Computed values

[DFT-PBEsol] Bi2RuVO6 (P4/mmm, #123): magnetization M = 0.06 μB/atom
[DFT-HSE06] A-gadolinium(III) oxide, (0001) plane strained biaxially by +1%: magnetization M = 2.80 μB/atom
[DFT-r2SCAN] PdMn (P4/mmm, #123) (remark: not the ground state): magnetization M = 2.30 μB/atom
[DFT (LDA)] LaCrGe3 (P63/mmc, #194): magnetization M = 0.25 μB/atom [experiment: saturation moment per atom 0.25 μB (hexagonal)]
[DFT-PBE] CsLuMn2O6 (P-6m2, #187), under an applied pressure of 3 GPa: magnetization M = 0.58 μB/atom
[WC] Cs2FeGaS4 (C2, #5): magnetization M = 0.00 μB/atom
[DFT-r2SCAN] FeCoPtNi (Pmmm, #47): magnetization M = 1.48 μB/atom [experiment: FeCoPtNi (alloy, Fm-3m): saturation moment per atom 1.452 μB (50 K, isothermal magnetization)]
[PBE+U] Na2FeAlF7 (Imma, #74): magnetization M = 0.00 μB/atom [experiment: saturation moment per atom 0.0291 μB (spontaneous moment, extrapolated to 0 K, magnetisation)]
[DFT-r2SCAN] FeNiO2 (P3m1, #156): magnetization M = 1.50 μB/atom
[DFT-r2SCAN] Na2CrF5 (C2/c, #15): magnetization M = 0.38 μB/atom
[PBE+U] CdFeCoF6 (C2/c, #15): magnetization M = 0.78 μB/atom
[PBE+U] BaScCoF7 (C2/c, #15): magnetization M = 0.30 μB/atom
[DFT-PBEsol] Ti3VO6 (Pm, #6), [010] axis strained uniaxially by +1%: magnetization M = 0.01 μB/atom
[DFT-r2SCAN] SrCo2 (Fd-3m, #227), in the SrRh2 lattice: magnetization M = 0.95 μB/atom
[RPBE] NbNi3 (Pm-3m): magnetization M = 0.17 μB/atom
[DFT-PBEsol] Co2PtNi5 (Cmmm, #65): magnetization M = 0.88 μB/atom
[optB88-vdW] TiCoCl6 (R3, #146): magnetization M = 0.38 μB/atom
[rVV10] manganese dibromide (C2/m, #12), in the MnCl2 lattice: magnetization M = 0.00 μB/atom
[DFT-PBEsol] CeLi2P2 (P4/nmm, #129): magnetization M = 0.18 μB/atom
[LAK] FePtNi2 (Pmm2, #25), uniaxial strain ∥ [100]: +1.5%, transverse dimensions constant: magnetization M = 1.34 μB/atom
[DFT-r2SCAN] CsNiGeO4 (P63, #173): magnetization M = 0.00 μB/atom
[DFT-PBE] NiN2O6 (Pa-3, #205): magnetization M = 0.22 μB/atom
[BLYP] CoZnO2 (Cm, #8), (001) plane strained biaxially by -3%: magnetization M = 0.75 μB/atom
[DFT (LDA)] K4CuCrS4 (I222), -1% biaxial strain in the (001) plane: magnetization M = 0.30 μB/atom
[DFT-PBE] CdCoF4 (Cmmm, #65): magnetization M = 0.50 μB/atom
[PBE+D3(BJ)] InVTe2Se2 (P-6m2, #187): magnetization M = 0.20 μB/atom
[DFT-PBEsol] CuSn3O4, 2D form, in-plane uniaxial ε = +6%, ⊥ shortest lattice translation: magnetization M = 0.07 μB/atom
[DFT-PBE] Fe4CoNi (Amm2, #38), +0.75% shear, axes [010] and [100]: magnetization M = 2.17 μB/atom
[DFT-r2SCAN] K2ReI6 (Fm-3m) (remark: not the ground state): magnetization M = 0.33 μB/atom
[DFT-r2SCAN] MnFe2Ga (I4/mmm, #139), (001) plane strained biaxially by +2.25%: magnetization M = 0.85 μB/atom
[DFT-PBE] Y4MnCuTi2O12 (P-1, #2), (001) plane strained biaxially by -4.5%, remaining dimensions unchanged: magnetization M = 0.20 μB/atom
[DFT-PBE] spherocobaltite (cobaltous carbonate): magnetization M = 0.00 μB/atom